First-principles data

compound & space group & case & functional & remark & result & experiment \\
\hline
cubic SrTiO3 & Pm-3m & - & GW (G0W0 from LDA) & - & calculated band gap 3.28 eV & band gap 3.2 eV (bulk) \\
ZrSn$_2$PtSe$_8$ & C2/m, no. 12 & - & PBEsol & - & volume 25.2 Å³ per atom & - \\
rock-salt MgO & - & under biaxial strain of +2.4% in the (111) plane & RPBE & - & calculated band gap 3.62 eV & unstrained MgO (NaCl type, Fm-3m): band gap 8.0 eV \\
YNbO$_4$ & P2/c, no. 13 & P2/c symmetry prior to optimization & PBE & doubtful: it includes the strain energy of another functional's geometry & formation energy -3.15 eV per atom & - \\
Na$_2$H$_3$CO$_4$F & P2$_1$/m, no. 11 & under biaxial strain of -1% in the (010) plane & PBEsol & - & energy relative to the unstrained cell 0.817 meV/atom; mean in-plane stress, positive in tension -1.071 GPa & - \\
Mo & Im$\bar{3}$m, no. 229 & - & PBEsol & - & volume 15.3 Å³ per atom & volume 15.57 Å³/atom (diffraction) \\
Ta$_2$VN$_3$ & P$\bar{6}$, no. 174 & - & PBEsol & - & volume 10.5 Å³ per atom & - \\
ordered CdS$_{0.5}$Se$_{0.25}$Te$_{0.25}$ & Cm, no. 8 & - & HSE06@PBE & - & calculated smallest direct gap 1.179 eV & - \\